First-principles data

crystal	space group	case	observed	theory	remark	top zone-centre optical mode [cm⁻¹]
Al2Se2Te	I41md	-4.5% [100] uniaxial strain	-	r²SCAN	without LO-TO splitting	441
cobalt carbide (Co2C)	Pnnm	-	-	HSE	without LO-TO splitting	666
lead mercury beryllium telluride (PbHgBe2Te4)	P3m1	-	-	r²SCAN	without LO-TO splitting	435
intermetallic Ti2MoRu	Fm-3m	-	-	GGA-PBEsol	without LO-TO splitting	273
potassium thallium oxide (KTlO2)	P-3m1	-	-	r²SCAN	without LO-TO splitting	427
BaScGeF	P4/nmm	biaxial ε∥ = +1%, (110) plane	-	GGA-PBEsol	without LO-TO splitting	252
zinc-blende BeSe	F-43m	-	BeSe (F-43m): highest zone-centre phonon 501 cm⁻¹ (film, Raman scattering)	PBEsol+D3(BJ)	without LO-TO splitting	531
calcium iron platinum silicide (CaFePtSi2)	I-4m2	-	-	r²SCAN	without LO-TO splitting	411